{"formula": "HfTiV2O8", "sg": "Cmm2", "case": "+1.2% uniaxial strain along [100]", "xc": "MACE-MPA-0 (machine-learned potential)", "volume [Å³ per atom]": 11.2}
{"formula": "rock-salt NZr", "lab value": "volume = 11.99 Å³/atom (diffraction)", "xc": "MS2", "volume [Å³ per atom]": 12.0}